DFT results

[PET-OMat-S (machine-learned potential)] Pb₂SnSTe₂ [P3m1, no. 156], -0.8% biaxial strain in the (0001) plane: mean atomic volume = 31.6 Å³ per atom
[Stillinger-Weber (force field)] zinc-blende HgSe: mean atomic volume = 28.1 Å³ per atom [observed: volume 28.07 Å³/atom (diffraction)]
[r2SCAN+SOC] Na₂AcYS₄ [P2/m, no. 10], at 3 GPa: mean atomic volume = 23.5 Å³ per atom
[SCAN+rVV10] BaSrCu2Ga2 [P-3m1]: mean atomic volume = 24.7 Å³ per atom
[r2SCAN+D3(BJ)] NaRbAu₂ [P4/mmm, no. 123]: mean atomic volume = 26.2 Å³ per atom
[r2SCAN+SOC] NiAs-type ScTe, +1.5% uniaxial strain along [11-20]: mean atomic volume = 25.8 Å³ per atom
[r2SCAN+D3(BJ)] MgAl₂Se₄ [P4̄2m, no. 111]: mean atomic volume = 24.7 Å³ per atom
[GGA-PBEsol] In₄NAs₃ [R3m, no. 160], -1.6% biaxial strain in the (0001) plane: mean atomic volume = 24.2 Å³ per atom
[r²SCAN] Mg₂PSb₃ [Cmc2₁, no. 36]: mean atomic volume = 31.2 Å³ per atom
[HSE] HfIn₂Al [I4̄m2, no. 119]: mean atomic volume = 20.5 Å³ per atom
[GGA-PBEsol] Nb₂MoIr [Fm3̄m, no. 225]: mean atomic volume = 16.0 Å³ per atom
[GFN1-xTB (tight binding)] Al₄P₃As [P4̄m2, no. 115], -0.8% uniaxial strain along [100]: mean atomic volume = 21.4 Å³ per atom
[HISS] MnCr₂Se₄ [P1̄, no. 2] (remark: doubtful): mean atomic volume = 20.7 Å³ per atom
[SevenNet-0+D3(BJ) (machine-learned potential)] LaYO₂ [R3̄m, no. 166], at 3 GPa: mean atomic volume = 20.0 Å³ per atom
[MS-B86bl] Fe2PdAl3 [P-3m1]: mean atomic volume = 12.4 Å³ per atom
[r2SCAN+rVV10] TiSn₃S₃Se₅ [P3m1, no. 156]: mean atomic volume = 24.2 Å³ per atom